According to PBEsol, Na2Cd2OTe2 (I4/mmm) has a volume of 23 Å³/atom.

At the r2SCAN level, WAsO4 (C2/m) shows a volume of 15 Å³/atom.

At the r2SCAN+rVV10 level, WBi (P-3m1) shows a volume of 25 Å³/atom.

According to r2SCAN+U+rVV10, Pb3TiO4 (P4/ncc) has a volume of 19 Å³/atom.

According to r2SCAN, Sc3Zr2Co4Pd6Al5 (I-4m2) has a volume of 15 Å³/atom.

At the r2SCAN level, ThCr2Si2-type BaRh2As2 shows a volume of 21 Å³/atom.

At the r2SCAN level, Ba2PF (Cmcm) shows a volume of 30 Å³/atom.

At the r2SCAN+rVV10 level, FeCrTe5 (Pnnm) shows a volume of 26 Å³/atom.

At the r2SCAN level, MnRe2O6 (P-31m) shows a volume of 10 Å³/atom.

At the r2SCAN+rVV10 level, ScIrTe3 (R-3) shows a volume of 26 Å³/atom.

At the r2SCAN level, Sc2Ge5 (Imma) shows a volume of 21 Å³/atom.

Experiment gives NbB (Cmcm) a volume of 11.39 Å³/atom (diffraction). At the r2SCAN level, CrB-type NbB (Cmcm) shows a volume of 11 Å³/atom.

According to r2SCAN, PbCuO2 (Imma) has a volume of 14 Å³/atom.

According to r2SCAN, CaCd3Zn4Al4As4S8 (R3m) has a volume of 22 Å³/atom.

At the r2SCAN+U+rVV10 level, BiNi2TiO6 (R-3) shows a volume of 11 Å³/atom.

At the r2SCAN+U+rVV10 level, NiCoSnO5 (P-1) shows a volume of 11 Å³/atom.

According to r2SCAN, Hf5Fe2Cu (P3m1) has a volume of 18 Å³/atom.

Measurements on KClO3 (P21/m) find a volume of 17.05 Å³/atom (diffraction). According to r2SCAN, KClO3 (P-6) has a volume of 22 Å³/atom.

According to r2SCAN, LiHgPb2 (P4/mmm) has a volume of 25 Å³/atom.

According to r2SCAN, Cu2MnTe2 (P-3m1) has a volume of 21 Å³/atom.

According to r2SCAN+U+rVV10, FeZrF7 (P4_2/n) has a volume of 12 Å³/atom.

According to r2SCAN, BaBi2O5 (Cmcm) has a volume of 18 Å³/atom.

At the r2SCAN+rVV10 level, Ge2Si3Se5 (Pnma) shows a volume of 23 Å³/atom.

At the r2SCAN level, Sr2TaWO6 (I4/m) shows a volume of 13 Å³/atom.

At the r2SCAN level, CaGe2Bi2 (R-3m) shows a volume of 29 Å³/atom.

According to r2SCAN+rVV10, Bi3O4 (Fm-3m) has a volume of 20 Å³/atom.

At the r2SCAN level, ZnGeC (P1) shows a volume of 16 Å³/atom.

At the r2SCAN level, SrV2O4Se2 (P2_1) shows a volume of 17 Å³/atom.

At the r2SCAN+U level, Ti2RuO6 (Cmmm) shows a volume of 11 Å³/atom.

At the r2SCAN+rVV10 level, Mg2(SO4)S (P-1) shows a volume of 14 Å³/atom.

At the r2SCAN+rVV10 level, GaP3N6 (Fdd2) shows a volume of 11 Å³/atom.

According to r2SCAN+rVV10, Sn2WO7 (P2_1/c) has a volume of 12 Å³/atom.